CoI3 (space group C2/m), +1.6% uniaxial strain along [010] by DFT-HSE06 => calculated energy gap 1.59 eV
NiPbBr₆ (space group R3̄) by DFT-HSE06 => calculated energy gap 0.76 eV
Ni3B (space group I-42m) by DFT-r2SCAN => density of electronic states g(E) within roughly 0.4 eV on either side of the Fermi level 0.796 states/eV per atom
AuAgS₄ (space group P2/c), biaxial ε_∥ = +1%, (001) plane by B1WC => calculated energy gap 1.33 eV
La₂RhNiB₂N₂ (space group P4̄m2) by DFT-HSE06 => E_f -1.12 eV atom⁻¹
IrPd₂Ge₄ (space group P1̄), -1% strain applied along the [001] axis by DFT-r2SCAN => density of electronic states g(E) within roughly 0.2 eV on either side of the Fermi level 0.296 states/eV per atom, strain energy 0.752 meV atom⁻¹, uniaxial normal stress (compression negative) -1.509 GPa
Hf₂NiCu₃AlGa (space group P3m1), biaxial ε_∥ = +1.5%, (0001) plane by vdW-DF-C09 => density of electronic states g(E) within roughly 0.4 eV on either side of the Fermi level 0.423 states/eV per atom
Al₄B₃P₃As₄ (space group R3m), uniaxial [0001] strain of +1.5%, laterally clamped by DFT-r2SCAN => m_h* (harmonic average over directions) 0.294 m0, strain energy 3.005 meV atom⁻¹, uniaxial normal stress (compression negative) 3.552 GPa
MnFe₃PtNi₃ (space group Imm2), biaxial ε_∥ = +0.5%, (001) plane by DFT-r2SCAN => net spin moment 1.91 μB per atom
carbon diselenide (CSe₂) (space group Pa3̄) by r2SCAN+rVV10 => calculated minimum vertical band gap 2.700 eV
Co2N (space group P-31m) by RPA@r2SCAN => E_f 0.24 eV atom⁻¹
BaTi₂SnO₆ (space group P4/mmm) by rMS-RPBEl (remark: doubtful) => electron effective mass m* 0.66 m0
Sc₂InTe (space group R3̄m) by DFT-PBEsol => lowest ω_opt(Γ) (< 0 if imaginary) 102.7 cm⁻¹
C₄H₄O₂ (space group P2₁), at 2 gigapascals by SOGGA11 => calculated minimum vertical band gap 3.660 eV
C₆H₄ClNO (space group P2₁), at 1.5 gigapascals by rVV10 (remark: doubtful) => electron effective mass m* 4.78 m0
C₆H₈N₂O₃ (space group C2/c), at 1.5 gigapascals by r2SCAN+D3(BJ) => volume per atom 8.1 Å³/atom; vs lab value: C6H8N2O3 (C2/c) at ambient pressure: volume 9.15 Å³/atom (120 K, diffraction)
Sr₂ZrHfO₆ (space group C2/m) by DFT-r2SCAN => average nearest-neighbor distance at the 6-coordinate Hf site 2.081 Å
SrMg₂Sb₂O₈ (space group R3̄) by DFT-r2SCAN => E_f -2.19 eV atom⁻¹
HfZr₃Sb₂P₂ (space group P3m1), biaxial ε_∥ = -0.5%, (101̄0) plane by DFT-HSE06 => calculated energy gap 0.00 eV
Y2ScAlN4 (space group Cmmm) by DFT-r2SCAN => volume per atom 12.7 Å³/atom
Pt₂Al (space group Pmma), biaxial ε_∥ = +1.5%, (001) plane by PET-OMAD-S (machine-learned potential) => strain energy 7.172 meV atom⁻¹, avg. in-plane stress (+ = tension) 5.196 GPa
Pd₃Al (space group Pm3̄m), with the lattice vectors of Pd₃Sn by PET-OMAD-S (machine-learned potential) => isotropic aggregate V_P 4.165 km s⁻¹, S-wave velocity of the polycrystalline material 1.877 km s⁻¹, θ_D from the mean sound velocity 251.8 K
In₅Ga₂P₅As₂ (space group Imm2) by DFT-r2SCAN => volume per atom 24.8 Å³/atom
MgHg₂S₃ (space group Cc), +1.2% strain applied along the [010] axis by DFT-PBEsol => volume per atom 24.5 Å³/atom
delafossite YCuO₂ (space group R3̄m), +2.4% equibiaxial strain in (101̄0), other strain components zero by QSGW => calculated energy gap 5.15 eV; vs lab value: unstrained YCuO2 (phase not stated): optical gap 3.5 eV
TaPdTe₄ (space group Cm), biaxial ε_∥ = -1%, (100) plane by rev-vdW-DF2 => volume per atom 25.9 Å³/atom
Sc₃Te₄ (space group I4̄3d), with the lattice vectors of Np₃Te₄ by vdW-DF2 => calculated energy gap 0.00 eV
InGa₂Al₂P₅ (space group Imm2) by DFT-HSE06 => calculated energy gap 2.20 eV
SrPtP₆ (space group C2/m) by sX-LDA => calculated minimum vertical band gap 0.956 eV
LiNbRhGa (space group F4̄3m) by rSCAN => m_h* (harmonic average over directions) 0.275 m0
HgZn₆Se₇ (space group R3m) by Stillinger-Weber (force field) (remark: without LO-TO splitting) => maximum zone-center phonon frequency (no LO-TO splitting) 334 cm⁻¹
PtLi7 (space group Fm-3m), +3% biaxial strain in the (001) plane by DFT-r2SCAN => calculated energy gap 0.00 eV